Calculated properties

Task: estimate the PBE result for TiTaCo6 (P4/mmm).
Answer: density of states N(E) averaged over approximately E_F ± 0.2 eV 1.094 states/eV per atom

Task: estimate the PBE+D3(BJ) result for Cu2SnP2Cl2 (Fmm2) (under uniaxial strain of -1.2% in the [001] direction).
Answer: density of states N(E) averaged over approximately E_F ± 0.2 eV 0.333 states/eV per atom, strain energy 0.284 meV/atom and uniaxial tensile stress (negative in compression) -0.185 GPa

Q: What does PBEsol+SOC give for IrPtGe2 (Pmn21) (+1.6% biaxial strain in the (001) plane)?
A: The density of states N(E) averaged over approximately E_F ± 0.2 eV is 0.174 states/eV per atom.

Q: What does PBE give for a freestanding sheet of WZrS4 (in-plane uniaxial ε = +1%, ⊥ shortest lattice translation, other dimensions kept constant)?
A: The density of states N(E) averaged over approximately E_F ± 0.2 eV is 0.576 states/eV per atom, the strain energy is 0.795 meV/atom and the uniaxial membrane stress (negative in compression) is 0.952 N/m.

Q: What does r²SCAN give for SrHg2 (P6/mmm)?
A: The density of states N(E) averaged over approximately E_F ± 0.2 eV is 0.586 states/eV per atom, the polycrystalline shear modulus in the Voigt-Reuss-Hill approximation is 15.55 GPa, the Young's modulus (Voigt–Reuss–Hill average) is 40.87 GPa, the second-order elastic constant C11 is 80.09 GPa, the second-order elastic constant C12 is 44.35 GPa and the second-order elastic constant C13 is 21.58 GPa.

Task: estimate the vdW-DF-C09 result for a freestanding sheet of TaWMoS6.
Answer: density of states N(E) averaged over approximately E_F ± 0.2 eV 0.351 states/eV per atom

Q: What does PBEsol give for CoPt (Pm-3m)?
A: The density of states N(E) averaged over approximately E_F ± 0.2 eV is 1.711 states/eV per atom, the spin polarisation near the Fermi level is -81.75 % and the largest atomic spin magnetic moment is 1.886 μB.
In the lab, CoPt (P4/mmm) shows an ordered moment of 1.7 μB (powder, for Co, neutron diffraction).

Task: estimate the PBEsol result for Ti2ZrMoC4 (C2/m) (ε_biax = +2.25% in the (001) plane).
Answer: density of states N(E) averaged over approximately E_F ± 0.2 eV 0.349 states/eV per atom, strain energy 18.38 meV/atom and mean in-plane normal stress in the tension-positive convention 12.57 GPa

Task: estimate the PBE result for a freestanding sheet of HfSnS2Se2 (-0.8% in-plane biaxial strain).
Answer: density of states N(E) averaged over approximately E_F ± 0.2 eV 0.136 states/eV per atom, strain energy 1.342 meV/atom and average in-plane stress σ_2D (+ tensile, − compressive) -0.611 N/m

Q: What does PBEsol give for MgZnSeTe (R3m)?
A: The density of states N(E) averaged over approximately E_F ± 0.2 eV is 0.183 states/eV per atom and the mean Fermi speed is 4.555 10⁵ m/s.

Q: What does vdW-DF-C09 give for NbSTe (P-6m2)?
A: The density of states N(E) averaged over approximately E_F ± 0.2 eV is 1.196 states/eV per atom.

Task: estimate the r2SCAN+rVV10 result for Ti2AgIn (P4mm) (under uniaxial strain of -1% in the [100] direction).
Answer: density of states N(E) averaged over approximately E_F ± 0.2 eV 0.881 states/eV per atom and mean Fermi speed 2.877 10⁵ m/s